With r2SCAN meta-GGA, we obtain for HfTeCl₃ (P2/c, #13) a magnetic moment of 0.00 μB/atom.
With r2SCAN meta-GGA, we obtain for TiCrIn₅ (Cmmm, #65) an E_form of -0.10 eV/atom.
With HSEsol, we obtain for Mg8Cd8Zn15SnTe32 (P-4) a computed Eg^SOC of 1.19 eV, a D_calc of 5.24 g/cm3 and an E_hull (compound itself excluded from the hull) of 32 meV per atom.
Calculations on YScN₂ (Fd3̄m, #227) with r2SCAN meta-GGA yield an incompressibility of 187 GPa.
With r2SCAN meta-GGA, we obtain for the (031) surface plane of Hf₈N (Pnnm, #58) a surface energy γ of 2.19 J/m^2.
Calculations on (C₁₆H₁₇ONSe)(C₁₆H₁₇O₂N) (P1, #1) with r²SCAN+D4 yield an incompressibility of 11 GPa.
With OFR2, we obtain for ε1-Cu₃Ge an E_form of 0.01 eV/atom.
Calculations on SnS (P2/c, #13) with r²SCAN+rVV10 yield an E_form of -0.48 eV/atom. Measurements on SnS (Pnma) find a formation enthalpy of -100 kJ/mol (298 K).
With HSE06 hybrid DFT, we obtain for CaCu2O4 (Pbcm) a computed Eg^dir of 2.27 eV, a D_calc of 4.75 g/cm3 and an E_hull (compound itself excluded from the hull) of 35 meV per atom.
Calculations on Hf₄AsN₄Te (Pmmm, #47) with r2SCAN meta-GGA yield an E_form of -1.55 eV/atom.
With r2SCAN meta-GGA, we obtain for CoPt8 (I4/mmm) a maximum local moment m_max of 2.35 μ_B, a volume magnetization μ0M of 0.37 T, an absolute value of the spin polarization at EF of 16 % and an E(lowest non-FM order) − E(FM) of 18 meV per magnetic atom.
With HSE06 hybrid DFT, we obtain for LiMgBeInTe₄ (I4̄, #82) a computed Eg^dir of 2.78 eV and a computed Eg^SOC of 2.24 eV.
With DFT (PBEsol), we obtain for WC-type MoN an incompressibility of 380 GPa. In experiments on MoN (hexagonal delta, P63mc), the bulk modulus is 335 GPa (powder, synchrotron XRD in diamond-anvil cell).
Calculations on TlAg₈V₇F₄₈ (P2₁/m, #11) with r2SCAN meta-GGA yield a volume of 14.7 Å³ per atom.
With r2SCAN meta-GGA, we obtain for the (210) surface plane of NiGaSn (Cmce, #64) (NSP calculation) a surface energy γ of 0.84 J/m^2.
With r2SCAN meta-GGA, we obtain for LaPd₄Te₂ (P4₂/mnm, #136) an elastic shear modulus of 31 GPa and a Young's modulus (Y) of 85 GPa.